Q: What does DFT (LDA) give for Ba5Sb2OSe in P4/mmm (remark: doubtful: it includes the strain energy of another functional's geometry)?
A: The formation energy is -1.65 eV per atom.

Task: estimate the DFT-PBEsol result for tetragonal MgAgP in P4/nmm, #129.
Answer: formation energy -0.31 eV per atom

Q: What does DFT-r2SCAN give for rhombohedral KAg₂BiCl₆ in R-3, #148?
A: The formation energy is -1.18 eV per atom.

Task: estimate the BEEF-vdW result for monoclinic KHCl₂ in P2₁/m, #11.
Answer: formation energy -1.33 eV per atom

Task: estimate the rSCAN result for tetragonal ordered CaHf₀.₅Ti₀.₅O₃ in P4/mcc, #124 (remark: doubtful: it includes the strain energy of another functional's geometry).
Answer: formation energy -3.57 eV per atom

Task: estimate the DFT-r2SCAN result for tetragonal CuGa₂PSe₂ in I-4m2, #119.
Answer: formation energy -0.55 eV per atom

Task: estimate the r2SCAN+rVV10 result for hexagonal HfCuSi in P6₃/mmc, #194.
Answer: formation energy -0.60 eV per atom

Q: What does SevenNet-0 (machine-learned potential) give for monoclinic CuOF in C2/m, #12 (remark: doubtful: it includes the strain energy of another functional's geometry)?
A: The formation energy is -0.74 eV per atom.

Task: estimate the RPA@r2SCAN result for hexagonal InSeBr in P6₃mc, #186.
Answer: formation energy -0.85 eV per atom

Task: estimate the BLYP result for monoclinic TaNbCN in Cm, #8 (remark: doubtful: it includes the strain energy of another functional's geometry).
Answer: formation energy -0.91 eV per atom

Q: What does WC give for orthorhombic TaPt₂Pd in Pmmn, #59?
A: The formation energy is -0.71 eV per atom.

Task: estimate the DFT-r2SCAN result for trigonal MgCuZn₄O₆ in P3, #143 (remark: doubtful: it includes the strain energy of another functional's geometry).
Answer: formation energy -1.65 eV per atom

Task: estimate the MACE-MPA-0 (machine-learned potential) result for monoclinic CaGaP₂O₈ in C2/m, #12.
Answer: formation energy -2.41 eV per atom

Q: What does DFT-PBEsol give for monoclinic Al₄B₂N₄AsP in Cm, #8?
A: The formation energy is -0.81 eV per atom.

Task: estimate the HSE06+D3(BJ) result for rhombohedral Ga₂S₂Te in R-3m, #166 (remark: doubtful: it includes the strain energy of another functional's geometry).
Answer: formation energy -0.53 eV per atom

Q: What does DFT-PBEsol give for TaNb2Mo3 in I4/mmm (I4/mmm order with 67% unlike pairs)?
A: The formation energy is -0.15 eV per atom.

Q: What does DFT-PBEsol give for In4GaP4As in I-4m2?
A: The formation energy is -0.22 eV per atom.

Task: estimate the GAM result for K2RuCl6 in P-3m1.
Answer: formation energy -1.15 eV per atom

Q: What does WC give for tetragonal PdInSn₄ in P4/mmm, #123?
A: The formation energy is -0.16 eV per atom.

Task: estimate the DFT-r2SCAN result for tetragonal BaAgPSe₄ in I-4, #82 (remark: doubtful: it relaxed to a cell whose proportions differ from the given one's by over 8%).
Answer: formation energy -0.76 eV per atom

Task: estimate the DFT-PBEsol result for Ga7As3Sb4 in R3.
Answer: formation energy -0.19 eV per atom

Q: What does RPA@PBEsol give for tetragonal CrNiAl₂ in P4/mmm, #123 (remark: doubtful: it includes the strain energy of another functional's geometry)?
A: The formation energy is -0.30 eV per atom.

Q: What does DFT-PBEsol give for trigonal Ge₂CuS₃ in P-3m1, #164?
A: The formation energy is -0.24 eV per atom.

Task: estimate the r2SCAN+D3(BJ) result for LaLuSi2 in Amm2.
Answer: formation energy -0.78 eV per atom

Task: estimate the DFT-r2SCAN result for tetragonal CrCo₅Cu₂ in I4/mmm, #139 (remark: doubtful).
Answer: formation energy 0.15 eV per atom

Q: What does MS-PBEl give for tetragonal CaMoO₄ in P4/nbm, #125 (remark: doubtful: it includes the strain energy of another functional's geometry)?
A: The formation energy is -2.44 eV per atom.
In the lab, CaMoO4 (I41/a) shows a formation enthalpy of -1546 kJ/mol (298 K, Kubaschewski's thermochemical tables).

Q: What does MACE-MPA-0 (machine-learned potential) give for cubic TiCo₄Cu in F-43m, #216?
A: The formation energy is -0.09 eV per atom.

Task: estimate the PET-MAD-S 1.6 (machine-learned potential) result for orthorhombic NbV₂As in Cmcm, #63.
Answer: formation energy -0.45 eV per atom

Task: estimate the PET-MAD-S 1.6 (machine-learned potential) result for tetragonal Pd₂AuTl in P4₂/mmc, #131 (remark: doubtful: it relaxed to a cell whose proportions differ from the given one's by over 8%).
Answer: formation energy -0.18 eV per atom

Q: What does AM05 give for tetragonal In₃BiTe₂ in I4/mmm, #139?
A: The formation energy is -0.18 eV per atom.

Task: estimate the PET-OMat-S (machine-learned potential) result for SrPbCl6 in R-3m (remark: doubtful: it includes the strain energy of another functional's geometry).
Answer: formation energy -1.47 eV per atom

Task: estimate the MS-B86bl result for tetragonal Lu₂SbO₂ in I4/mmm, #139.
Answer: formation energy -2.56 eV per atom